Computed values

YGeSbO6 [R3] by a calculation of effective masses (r2SCAN on HSE06's structure, without spin-orbit coupling) -> average hole effective mass 5.73 mₑ, electron DOS mass 0.46 mₑ, smallest principal value of the conduction-band effective mass tensor 0.42 mₑ, effective electron mass m_n* in the direction of largest mass 0.59 mₑ, interband spacing to the next-higher band at the electron band edge 2.39 eV, m*_DOS,h 17.80 mₑ
Pb₂Si₅O₁₂ [I4̄, tetragonal] by r2SCAN, of the electrons alone, at long wavelengths -> optical refractive index 1.623, n_max − n_min 0.001
breithauptite (nickel antimonide) by r2SCAN -> electrical resistivity due to phonon scattering at room temperature along the least resistive direction 7.65 μΩ cm
cubic perovskite RbPaO₃ by r2SCAN -> atomic volume 16.8 Å^3/atom
dibarium nitride (Ba₂N) [R3̄m, rhombohedral] by r2SCAN+D3 -> calculated density 4.60 g/cm^3, ΔE vs. competing phases -87 meV per atom, electronic density of states at the Fermi level N(E_F) 0.61 per eV per atom
bismuth oxyselenide (Bi₂O₂Se) [I4/mmm, tetragonal] by r2SCAN -> calculated energy gap 0.84 eV
Ca₃SnO [R3̄m, rhombohedral], temperature: 300 by PET-MAD, anharmonic (SCPH), static frequency at 300 K, on a structure that the potential relaxed and DFT didn't -> static ω(Γ) of the lowest optical branch at room temperature (SCPH, MLIP) 74 cm⁻¹
Ba₃Mg₄Cd₂As₆ [P31m, trigonal], temperature: 300, bands: hse06, carriers: electrons, doping: 19 by strained cells' levels (r2SCAN, without spin-orbit coupling) -> CBM deformation potential E_def 2.3 eV
LuRu₂P₂ [I4/mmm, tetragonal] by r2SCAN -> formation energy -1.08 eV per atom
CsBrCl₄ [P1̄, triclinic] by r2SCAN -> calculated direct gap E_g^dir 2.76 eV
K₂Pb₂O₃ [R32, rhombohedral] by r2SCAN -> calculated direct gap E_g^dir 2.17 eV
BaPtO₂ [Cmcm, orthorhombic], temperature: 300 by Boltzmann equation in PET-MAD, on a structure that the potential relaxed and DFT didn't -> average κ_L at room temperature (MLIP, BTE) 4.30 W/mK, κ_ph at room temperature along the most thermally conductive direction, from the BTE using a machine learning potential (MLP) 8.34 W/mK, phonon thermal conductivity κ_ph in the direction where it is lowest, from the Boltzmann equation with an ML potential at room temperature 1.96 W/mK, lattice thermal conductivity anisotropy ratio κ_max/κ_min at room temperature (BTE, machine-learned potential) 4.26, orientation-averaged phonon thermal conductivity at room temperature excluding phonon-isotope scattering (BTE with MLIP force constants) 4.33 W/mK, mean relative phonon linewidth at room temperature (BTE, machine-learning potential) 3.4 %
Ba₂ReO₅(CN) [Pm, monoclinic] by r2SCAN+rVV10 -> lowest optical phonon frequency 42 cm⁻¹, ω_max(Γ) with LO–TO splitting 2130 cm⁻¹, total bandwidth of hyperbolic dispersion 307 cm⁻¹, lowest polar phonon frequency 42 cm⁻¹
La₂NiCoO₆ [R3̄, rhombohedral] by r2SCAN+U -> formation energy -2.53 eV per atom
LiRaH3 [Pm-3m] by r2SCAN -> magnetic moment per atom 0.00 μB/atom
α-BaZr(PO₄)₂ by HSE06 -> calculated energy gap 6.17 eV
LaBi₃S₆ [Pmc2₁, orthorhombic] by r2SCAN+rVV10 -> frequency of the softest optical mode at the Brillouin-zone center 16 cm⁻¹, ω_max(Γ) with LO–TO splitting 304 cm⁻¹, average polar-mode frequency ⟨ω⟩ 36 cm⁻¹
cesium fluoride (CsF) [P6₃/mmc, hexagonal] by r2SCAN -> atomic volume 27.3 Å^3/atom [lab value: CsF (Fm-3m): volume = 27.11 Å³/atom (diffraction)]
MgNb₂S₄ [Pm, monoclinic] by PET-OMAD -> isochoric thermal pressure coefficient γ_V (ML potential, 300 K) 2.55 MPa/K
Ti₂NiB₂ [Cmmm, orthorhombic] by r2SCAN -> formation energy -0.81 eV per atom
Nb3AlB5 [P-62m] by LDA -> magnetic moment per atom 0.00 μB/atom
TlNbO3 [Fd-3m] by HSE06 -> calculated energy gap 1.07 eV
CsInO [C2/m, monoclinic] by r2SCAN+rVV10 -> formation energy -1.29 eV per atom
Na₃Cu₃As₂ [R3̄m, rhombohedral] by r2SCAN+rVV10 -> formation energy -0.36 eV per atom
lithium hexafluoroniobate (LiNbF₆) [R3̄, rhombohedral] by DD-r2SCANH with spin-orbit coupling -> calculated energy gap 10.83 eV
YPt₂Be₂C [I4/mmm, tetragonal] by r2SCAN, harmonic -> lowest Γ-point optical phonon frequency (r2SCAN, negative if imaginary) 75 cm⁻¹, highest Γ-point phonon frequency without LO-TO splitting (r2SCAN) 1043 cm⁻¹, softest cell-doubling zone-boundary phonon in r2SCAN (imaginary frequencies given as negative) 41 cm⁻¹, largest imaginary phonon frequency (r2SCAN, given as negative, 0 if none) 0 cm⁻¹, highest lattice vibrational frequency from the r2SCAN meta-GGA 1071 cm⁻¹, mode-averaged phonon frequency ω_avg from the r2SCAN meta-GGA 316 cm⁻¹
CuTh₂AsN₂ [P6₃/mmc, hexagonal] by r2SCAN -> magnetic moment per atom 0.00 μB/atom
ordered Ba₀.₅Sr₀.₅Pt [P6̄m2, hexagonal] by r2SCAN -> calculated density 8.79 g/cm^3, ΔE vs. competing phases 16 meV per atom, atomization energy per atom 4.68 eV per atom, electronic density of states at the Fermi level N(E_F) 0.23 per eV per atom
CrB-type zirconium monosilicide by PBEsol -> resistivity of a square wire of width 8 nm at room temperature 33.2 μΩ cm
AuSe₆Cl₂ [P1̄, triclinic] by rev-vdW-DF2 -> calculated density 5.43 g/cm^3, ΔE vs. competing phases 61 meV per atom, electronic density of states at the Fermi level N(E_F) 0.29 per eV per atom
Ti₃Mo₃Sn₂ [R32, rhombohedral] by r2SCAN -> atomic volume 16.9 Å^3/atom
Ba₂NiTiO₅ [P4/mmm, tetragonal] by HSE06 -> calculated energy gap 3.19 eV